Lattice constant a: calculated and measured

NaBiF6 (R-3). Experiment gives 5.47 Å (powder). Calculations give 5.452 Å with DFT-PBEsol and 5.31 Å with DFT (r2SCAN).

Hg3Te2Br2 (I213). Measurements give 9.54 Å (diffraction), 9.53 Å and 9.589 Å (cubic). Calculations give 9.589 Å with DFT-PBEsol.

K2TiF6 (Fm-3m). Experiment gives 8.32 Å (cubic, high-temperature phase, above 300-350 C). Calculations give 8.406 Å with hybrid DFT (HSE06).

PdF3 (R-3c). In the lab it is 5.009 Å (PdF3 type) and 5.009 Å (diffraction). Calculations give 5.044 Å with DFT (r2SCAN) and 5.12 Å with DFT-PBEsol.

3R-TaSe2. Measurements give 3.437 Å (3R) and 3.428 Å (3R). Calculations give 3.447 Å with r2SCAN+D3(BJ) and 3.425 Å with PBE+D3(BJ).

Ni3Sb4O6F6 (I-43m). Measurements give 8.078 Å. Calculations give 8.196 Å with PBE+U.

BaFe12O19 (P63/mmc). In the lab it is 5.9 Å (magnetoplumbite, M, 298 K) and 5.88 Å (M-type hexaferrite). Calculations give 5.89 Å with hybrid DFT (HSE06), 5.49 Å with DFT (LDA) and 5.606 Å with DFT-PBEsol.

rhombohedral Fe2S3O12. Experiment gives 8.232 Å (X-ray powder diffraction) and 8.14 Å (mikasaite). Calculations give 8.281 Å with DFT-PBEsol.

YbPtSb (F-43m). Experiment gives 6.462 Å (half-Heusler MgAgAs type, single crystal, X-ray diffraction). Calculations give 6.572 Å with DFT (r2SCAN).

TiNiSb (F-43m). In the lab it is 5.878 Å (diffraction) and 5.872 Å (diffraction). Calculations give 5.911 Å with DFT (r2SCAN), 5.873 Å with DFT-PBEsol and 5.935 Å with PBE0.

CsCl-type LuHg (Pm-3m). Experiment gives 3.607 Å (diffraction). Calculations give 3.592 Å with DFT-PBEsol and 3.648 Å with DFT-PBE.

LuTl3 (Pm-3m). Measurements give 4.638 Å and 4.653 Å (diffraction). Calculations give 4.644 Å with DFT-PBEsol and 4.756 Å with DFT-PBE.